DFT results

alpha-tin selenide, based on the r²SCAN-rVV10 crystal structure; HISS; calculated E$_{gap}$ 1.21 eV; vs experiment: band gap 0.9 eV (orthorhombic GeS type)
bismuth thiophosphate (BiPS$_{4}$) (space group Ibca); r²SCAN+D3; calculated E$_{gap}$ 1.81 eV
Fe2TiO4 (space group Imma); AM05; calculated E$_{gap}$ 0.00 eV; vs experiment: Fe2TiO4 (Fd-3m): band gap 2.12 eV
KSb (space group P2$_{1}$/c); B3LYP; calculated E$_{gap}$ 1.54 eV; vs experiment: band gap 0.9 eV